First-principles data

At the DFT (PBE) level, SnHg3Se2Te2 (space group C2/m) shows a volume of 28 Å³/atom.
According to DFT-LDA, CaH12O6I2 (space group P321) (lattice parameters set to CaH12O6Br2 values) has an electron band mass of 0.38 m0.
At the DFT (PBE) level, BeBi3PS4 (space group P-43m) shows a volume of 25 Å³/atom.
According to HSE06@PBE, Tl2ZnBr4 (space group P21) has a calculated smallest direct gap of 4.384 eV.
According to DFT-LDA, Sn2Ge2Se3Te (space group Pm) (+1.6% uniaxial strain along [010]) has a m_h* (harmonic average over directions) of 0.188 m0, a strain energy per atom of 1.118 meV atom⁻¹ and a tension-positive uniaxial stress of 0.930 GPa.
At the EAM (force field) level, W2Cu (space group Fm-3m) (remark: without LO-TO splitting) shows a highest Γ-point phonon frequency of 248 cm-1.
At the PBE+SOC level, GeSnO4 (space group F-43m) (remark: doubtful) shows a m_h* (harmonic average over directions) of 2.649 m0.
According to RPBE, HfZrN2 (space group P4/mmm) has a volume of 12 Å³/atom.
According to r2SCAN+rVV10, GaB5N5Sb (space group P3m1) has a volume of 10 Å³/atom.
According to MACE-MPA-0+D3(BJ) (machine-learned potential), TaNbP2 (space group Imm2) has a formation energy from the elements of -1.0 eV per atom.
According to SevenNet-0 (machine-learned potential), LiCuInGaO4 (space group P3m1) has a formation energy from the elements of -1.4 eV per atom.
At the GFN1-xTB (tight binding) level, Ge5Si9 (space group Cm) shows a bulk modulus of 79 GPa.
At the DFT (PBEsol) level, a nanosheet of GaSe (+4% in-plane biaxial strain) shows an E_vac − E_CBM of 4.5 eV.
At the PBE+D3(BJ) level, SbBP2 (space group R3m) (at 4.5 GPa) shows a D(E_F) of 0.244 states/eV per atom and a Fermi-surface average of v_F of 12.90 10⁵ m/s.
At the r2SCAN meta-GGA level, AuCd (space group P63/mmc) shows a volume of 22 Å³/atom. As measured, AuCd (Pm-3m) has a volume of 18.30 Å³/atom (diffraction).
According to DFT (PBE), CrMoO6 (space group P4mm) has a formation energy from the elements of -1.7 eV per atom.
At the DFT (PBEsol) level, CaTi2SnO6 (space group P4/mmm) (remark: without LO-TO splitting) shows a highest Γ-point phonon frequency of 768 cm-1.
At the PBE+U level, In2NiF5 (space group Cmcm) shows a net spin moment of 0.0 μB per atom.
According to r2SCAN+D3(BJ), PbGeP2 (space group P3m1) has a volume of 27 Å³/atom.
According to r2SCAN meta-GGA, Ge3C2S2 (space group P3) (+2% biaxial strain parallel to (0001)) has a strain energy per atom of 1.649 meV atom⁻¹ and a mean in-plane stress σ_∥ (positive = tensile) of 0.736 GPa.
According to PBE+D3, SiO2 (space group P6222) (+0.8% biaxial strain parallel to (10-10)) has a calculated smallest direct gap of 5.642 eV. When unstrained SiO2 (P42/mnm) is measured, the optical gap is 8.75 eV (single crystal, 290 K, optical absorption threshold).
At the GW (G₀W₀@LDA) level, rock-salt KF (+2.4% biaxial strain parallel to (001)) shows a calculated band gap of 10.0 eV. In experiments on unstrained KF (rocksalt, Fm-3m), the band gap is 10.7 eV.
According to r2SCAN+rVV10, bulk Janus 2H-MoSSe (at 1 GPa) has a calculated band gap of 0.8 eV. As measured, MoSSe (P3m1) has a band gap of 1.96 eV (film, 1 layer, 13 K, scanning tunnelling spectroscopy).
At the MACE-MPA-0 (machine-learned potential) level, InGaNAs (space group R3m) (-1% biaxial strain parallel to (0001)) shows a volume of 19 Å³/atom.
According to MEAM (force field), NiPd (space group Pm-3m) has a relative energy vs. the P4/mmm polymorph of 273.7 meV atom⁻¹.
According to DFT (PBE), In3AlO6 (space group R3) (+2.4% biaxial (10-10) strain at constant perpendicular cell length) (remark: doubtful) has a m_h* (harmonic average over directions) of 1.655 m0 and a strain energy per atom of 13.82 meV atom⁻¹.
According to r2SCAN meta-GGA, ZrN (space group P63/mmc) (-1.6% biaxial strain in the (0001) plane) (remark: doubtful) has a Fermi-surface average of v_F of 4.788 10⁵ m/s.
At the DFT (PBE) level, NbSiC2 (space group R3m) (uniaxially strained by +0.75% along [1-100]) shows a density of electronic states g(E) within roughly 0.2 eV on either side of the Fermi level of 0.448 states/eV per atom and a Fermi-surface average of v_F of 3.498 10⁵ m/s.
According to revTPSS, NbMoN2 (space group P3m1) (shear strain of +0.75% between the [1-100] and [0001] directions) has a density of electronic states g(E) within roughly 0.2 eV on either side of the Fermi level of 0.322 states/eV per atom.
According to r2SCAN meta-GGA, LaSb2As3 (space group P-6m2) has a calculated band gap of 0.0 eV.
According to r2SCAN meta-GGA, a sheet of ZnSnBr6 (+4% biaxial strain in its plane) has an E_vac − E_CBM of 5.2 eV.
According to DFT (PBE), Fe3Co3Zn2C2 (space group P4mm) (remark: doubtful: it includes the strain energy of another functional's geometry) has a formation energy from the elements of 0.0 eV per atom.